Simulation summary

IrInSb (F-43m) / r2SCAN / modulus of rigidity: 34 GPa / elastic modulus (E): 93 GPa
LiY6Mg22 (R3m) / r2SCAN / modulus of rigidity: 24 GPa / elastic modulus (E): 60 GPa
orthorhombic FeCoPt (Imm2) / r2SCAN / modulus of rigidity: 73 GPa / elastic modulus (E): 197 GPa
Pb3Sb3O11 (Pn-3) / r2SCAN / modulus of rigidity: 64 GPa / elastic modulus (E): 164 GPa
triclinic MnGaO$_3$ (P-1) / r2SCAN / modulus of rigidity: 63 GPa / elastic modulus (E): 166 GPa
W3MoN6 (P63/mcm) / PBEsol / modulus of rigidity: 200 GPa / elastic modulus (E): 483 GPa
trigonal LiTlBaMg(PO$_4$)$_2$(SO$_4$) (P-3) / r2SCAN+rVV10 / modulus of rigidity: 30 GPa / elastic modulus (E): 80 GPa
monoclinic Ca$_8$Ni$_{15}$O$_{20}$(PO$_6$)(O$_2$)$_7$ (Pm) / r2SCAN+U / modulus of rigidity: 34 GPa / elastic modulus (E): 92 GPa
Ni2GaSn (Pmn21) / r2SCAN+rVV10 / modulus of rigidity: 54 GPa / elastic modulus (E): 144 GPa
monoclinic manganese(II) pyroarsenate (C2/c) / r2SCAN+U / modulus of rigidity: 42 GPa / elastic modulus (E): 112 GPa
monoclinic OsSi$_2$P$_4$ (Cm) / r2SCAN / modulus of rigidity: 110 GPa / elastic modulus (E): 265 GPa
Rb12Cu4ZnNb6Te24 (C2) / r2SCAN+rVV10 / modulus of rigidity: 6 GPa / elastic modulus (E): 16 GPa
YCd2AsSe2 (P-3m1) / r2SCAN+rVV10 / modulus of rigidity: 17 GPa / elastic modulus (E): 46 GPa
cubic BaVO$_3$ (Pm-3m) / r2SCAN / modulus of rigidity: 109 GPa / elastic modulus (E): 274 GPa
trigonal ScZr$_3$C$_3$Cl$_2$ (P3m1) / r2SCAN / modulus of rigidity: 39 GPa / elastic modulus (E): 97 GPa
Ni27MnO28 (C2/m) / r2SCAN+U / modulus of rigidity: 106 GPa / elastic modulus (E): 272 GPa
Cu24Al7Sb (Imm2) / r2SCAN / modulus of rigidity: 56 GPa / elastic modulus (E): 148 GPa
tetragonal KSc$_2$OTe$_2$ (P4/mmm) / PBEsol / modulus of rigidity: 23 GPa / elastic modulus (E): 59 GPa
cubic perovskite caesium cadmium fluoride / r2SCAN+rVV10 / modulus of rigidity: 30 GPa / elastic modulus (E): 78 GPa [measured: shear modulus 28.5 GPa (single crystal)]
orthorhombic stannic oxide (Pbca) / r2SCAN+rVV10 / modulus of rigidity: 80 GPa / elastic modulus (E): 210 GPa [measured: SnO2 (P42/mnm): Young's modulus 236 GPa (298 K); SnO2 (cassiterite (rutile structure), P42/mnm): shear modulus 101.8 GPa (298 K, isotropic average)]
cubic Lu$_3$Au$_3$Sb$_4$ (I-43d) / PBEsol / modulus of rigidity: 44 GPa / elastic modulus (E): 115 GPa
TiGaGe (P4/nmm) / r2SCAN / modulus of rigidity: 64 GPa / elastic modulus (E): 159 GPa
Ca2Bi12Se21 (R-3) / r2SCAN+rVV10 / modulus of rigidity: 15 GPa / elastic modulus (E): 40 GPa
cubic Na$_2$Sn$_2$(SO$_4$)$_3$ (I2$_1$3) / PBEsol / modulus of rigidity: 20 GPa / elastic modulus (E): 50 GPa
orthorhombic V$_3$C (Cmcm) / r2SCAN / modulus of rigidity: 145 GPa / elastic modulus (E): 366 GPa
orthorhombic aluminium nitride (Pbca) / r2SCAN / modulus of rigidity: 112 GPa / elastic modulus (E): 283 GPa [measured: AlN (P63mc): shear modulus 131 GPa, Young's modulus 308 GPa (ceramic, 298 K, dense)]
tetragonal La$_2$ON (P4/mmm) / r2SCAN / modulus of rigidity: 70 GPa / elastic modulus (E): 180 GPa
CuHgBeAlTe4 (Pc) / r2SCAN / modulus of rigidity: 26 GPa / elastic modulus (E): 66 GPa
rhombohedral Y$_7$As$_3$Se$_6$ (R-3) / r2SCAN / modulus of rigidity: 37 GPa / elastic modulus (E): 90 GPa
orthorhombic Zr$_{36}$Cd$_{18}$N$_{19}$ (Amm2) / r2SCAN / modulus of rigidity: 79 GPa / elastic modulus (E): 198 GPa
monoclinic TlBa$_2$BiO$_6$ (P2$_1$/c) / r2SCAN / modulus of rigidity: 37 GPa / elastic modulus (E): 100 GPa
monoclinic Ru$_2$Ta$_3$O$_{10}$ (P2$_1$/c) / r2SCAN / modulus of rigidity: 93 GPa / elastic modulus (E): 246 GPa